Simulation summary

## indium gallium zinc oxide (R3m)
r²SCAN, without spin-orbit coupling, at 300 K results
electron density-of-states effective mass: 0.23 m₀
hole DOS mass: 5.87 m₀

## LiIrO4 (P21/c)
r2SCAN results
site magnetic moment (max.): 0.29 μ_B
μ0M: 0.00 T
absolute value of the spin polarization at EF: 0.00 %
FM stabilisation energy against the most favourable competing order: -10 meV per magnetic atom

## PbSr₇Ba₂₄O₃₂ (R3m)
r²SCAN0 results
D_calc: 5.94 g/cm^3
formation energy with respect to competing phases: 37 meV atom⁻¹

## (001)-oriented ordered Sn₀.₂₅Ge₀.₅Si₀.₂₅ surface (I4̄2d)
r2SCAN results
surface energy σ: 1.1 J m⁻²

## stannite-type SnCdCu₂Te₄
r²SCAN+rVV10 results
vertical energy gap from the conduction band edge to the next band up: 1.61 eV
smallest energy separation to the next band among states near the valence band maximum: 0.00 eV
smallest principal effective mass of holes: 0.54 m₀
largest principal effective mass of holes: 0.55 m₀
splitting between the spin-up and spin-down valence band maxima: 0.00 eV
energy separation to the next band at the valence band maximum: 0.00 eV

## InSc₃S₆ (R3)
HSE06 with spin-orbit coupling where it matters, at 300 K results
HSE06 hole DOS mass: 0.82 m₀

## TaY₃N₄ (Cmmm)
PBEsol results
D_calc: 8.08 g/cm^3
formation energy with respect to competing phases: 34 meV atom⁻¹
density of states at the Fermi energy: 0.22 per eV per atom

## kesterite SnZnAg₂Te₄
evGW0 results
calculated bandgap: 1.0 eV

## luzonite-type In₀.₇₅Ga₀.₂₅As (P4̄3m)
r²SCANh results
volume per atom: 27 Å^3/atom

## GaNi₁₅Cr₄ (P4/mmm)
r2SCAN results
volume per atom: 11 Å^3/atom

## WLa₆O₁₂ (R3̄), Agᵢ defect
the study of a defect (r²SCAN, against HSE06's band edges, with one trapped carrier's self-interaction removed) results
E_form (mid-gap Fermi level, growth conditions favoring the defect): 2.09 eV
interstitial E_f at EF = Eg/2 (elemental chemical potential): 2.09 eV

## CaNiVO₉P₂ (Pnma), Beᵢ defect
r²SCAN+U results
Be binding energy (one added atom): 2.07 eV
excess volume of the cell with one added Be atom over the pristine cell: 5.2 Å3
M_tot(host cell + one Be atom) − M_tot(host cell): 2 μ_B

## In₃RhSc₄ (Im3̄m)
r2SCAN results
G: 42 GPa
Young's modulus of elasticity: 110 GPa

## B-type lutetium oxide
r2SCAN results
net magnetic moment μ: 0.0 μB per atom

## Al₇C₃N₃ (P6₃mc), Heᵢ defect
r2SCAN results
He binding energy (one added atom): -1.79 eV
excess volume of the cell with one added He atom over the pristine cell: 3.1 Å3
M_tot(host cell + one He atom) − M_tot(host cell): 0.00 μ_B

## Bi₃SbO₇ (P1̄)
HSE06+D3 results
ΔHf: -1.3 eV atom⁻¹

## potassium molybdate (C2/m)
HSE06 results
calculated minimum vertical gap between the valence and conduction bands: 6.18 eV
bandgap calculated with spin–orbit coupling (SOC): 6.02 eV
D_calc: 3.03 g/cm^3
formation energy with respect to competing phases: -153 meV atom⁻¹
experiment: density 3.105 g/cm³ (monoclinic, X-ray powder diffraction)

## HfTl₂Te₃ (P2₁/m)
the study of doping limits (r²SCAN+rVV10, against HSE06's band edges) results
n-type pinning energy below the CBM: -0.14 eV
Fermi-level limit for hole doping, measured upward from the top of the valence band: -1.03 eV

## ZrIrSi (Pnma), (112) surface
r2SCAN results
WF: 4.2 eV

## L21 AlMnCo₂
r2SCAN results
site magnetic moment (max.): 2.86 μ_B
μ0M: 1.06 T
absolute value of the spin polarization at EF: 37 %
FM stabilisation energy against the most favourable competing order: 40 meV per magnetic atom
experiment: saturation magnetisation 0.988 T (bulk)

## BaZn(CO3)F2 (P63/m)
HSE06 results
volume per atom: 13 Å^3/atom
experiment: volume 12.56 Å³/atom (diffraction)

## Al₂Ba₃N₄ (Pnna), temperature: 300
Boltzmann equation in the hybrid HSE06 results
mean phonon thermal conductivity at 300 K from Boltzmann transport with the HSE06 hybrid functional: 2.91 W/mK
HSE06-BTE phonon thermal conductivity at 300 K, minimised over all directions: 1.59 W/mK
ratio of κL along the most conductive direction to that along the least conductive at 300 K (Boltzmann transport, HSE06): 3.44
average phonon linewidth-to-frequency ratio at 300 K from the Boltzmann transport equation with HSE06: 2.06 %
relative coherence contribution to the lattice thermal conductivity at 300 K (BTE, HSE06): 16.32 %

## TlHg₆ (R3̄)
r²SCAN+rVV10 results
G: 5 GPa
Young's modulus of elasticity: 14 GPa

## (112)-oriented NiLuBC surface (P4/nmm), NM calculation
r2SCAN results
WF: 4.0 eV